Computed values

GaAl2P2Sb in I-4m2, uniaxial [001] strain of -1.2%
functional: DD-RSH-CAM
calculated energy gap: 1.63 eV

tin(IV) selenide in C222_1
functional: DFT-r2SCAN
crystal density: 4.269 g/cm^3
average distance from each atom to its closest neighbor: 2.544 Å
lattice parameter along the a axis: 6.040 Å
b-axis lattice constant: 12.41 Å
lattice parameter c: 11.49 Å
⟨d⟩ from the Sn site to its 4 NNs: 2.553 Å
lab value: SnSe2 (trigonal, P-3m1): density = 6.01 g/cm³

wolframite InTaO4 in P2/c
functional: DFT-r2SCAN
elastic-constant Debye temperature T_D: 442.7 K

PdPt2Al3 in P4/mmm, on the lattice of PdNi2Al3
functional: DFT-PBEsol
out-of-plane (c-axis) ρλ product: 10.24 10⁻¹⁶ Ω m²

Mg6SO3Se2 in P1
functional: DFT-PBEsol
V/N: 17.2 Å³/atom

ordered Rb0.5Li0.5Cl in P4/nmm
functional: HSE06+BSE
lowest direct exciton binding energy: 0.893 eV
lowest dipole-allowed exciton energy: 5.568 eV
real part of the complex refractive index at 589 nm with excitonic effects: 1.746

ordered In0.6Al0.4P in I-4m2, biaxially strained by -1% in the (001) plane
functional: HISS
calculated energy gap: 2.40 eV
lab value: In0.6Al0.4P (alloy, P63mc): band gap = 2.23 eV (nanostructure, 300 K, photoluminescence)

TaNb2W3 in P4/mmm
functional: DFT-r2SCAN
electron-phonon resistivity at 300 K: 6.1 uOhm cm

CaZn3Ga in I4mm, lattice parameters set to SrZn3Ga values
functional: r²SCAN-L
D(E) averaged from about 0.2 eV below to about 0.2 eV above E_F: 0.415 states/eV per atom

SrFeCoSi2 in I-4m2
functional: DFT-HSE06
D(E) averaged from about 0.2 eV below to about 0.2 eV above E_F: 0.292 states/eV per atom
Hill-averaged shear modulus G_H: 74.21 GPa
Hill Young's modulus E_H: 170.1 GPa
elastic tensor component C11: 270.3 GPa
elastic tensor component C12: 32.43 GPa
elastic tensor component C13: 32.16 GPa

KGaBr3 in C2/m
functional: DD-r²SCANH
calculated energy gap: 5.75 eV

Co2FeSn in P4/mmm
functional: DFT-r2SCAN
formation enthalpy: 0.00 eV per atom

Cs3TaS2Po2 in Fmm2
functional: revM06
calculated energy gap: 3.84 eV

Mg2CaBN3 in P6_3/mmc, biaxially strained by -1.5% in the (0001) plane
functional: LAK
energy relative to the unstrained structure: 4.392 meV atom⁻¹
mean biaxial stress (tension positive): -3.102 GPa

MgZrPdAl in F-43m
functional: PET-OMat-S (machine-learned potential)
V/N: 18.1 Å³/atom

Pt3MoSe2Te6 in P3m1
functional: r²SCAN+rVV10
lowest zone-center optical phonon frequency (negative if imaginary): 14.63 cm-1

AgAuHgSiSeTe3 in P1
functional: DFT-r2SCAN
formation enthalpy: -0.15 eV per atom

MoCo in P4/mmm, lattice parameters set to MoIr values
functional: DFT-PBEsol
remark: without LO-TO splitting
ω_max(Γ): 127 cm-1

SrPtSe6 in P-1
functional: DFT-PBEsol
transverse elastic wave velocity in the polycrystal: 1.444 km s⁻¹
elastic-constant Debye temperature T_D: 154.8 K

BaMgCu2P2 in P-3m1, biaxially strained by +0.5% in the (11-20) plane
functional: DFT-HSE06
energy relative to the unstrained structure: 0.441 meV atom⁻¹
mean biaxial stress (tension positive): 0.742 GPa

Ge2NiF6 in P-3
functional: HSEsol
largest local spin magnetic moment μ_spin: 1.807 Bohr magnetons

PbSi2Ge2 in Cm, lattice parameters set to SnSi2Ge2 values
functional: DFT-r2SCAN
average distance from each atom to its closest neighbor: 2.425 Å
⟨d⟩ from the Pb site to its 4 NNs: 2.641 Å

ordered Si1.5Ge1.5N4 in Cc
functional: DFT-PBEsol
formation enthalpy: -0.69 eV per atom

ordered Mg0.2Hg0.8S in I-4m2
functional: PET-MAD-S 1.6 (machine-learned potential)
lowest zone-center optical phonon frequency (negative if imaginary): 19.49 cm-1
average lattice thermal conductivity at 300 K: 1.131 W/(m·K)
κ_L (⊥ c, 300 K): 1.347 W/(m·K)
isotopically pure lattice thermal conductivity κ_pure at 300 K, averaged over x, y and z: 1.147 W/(m·K)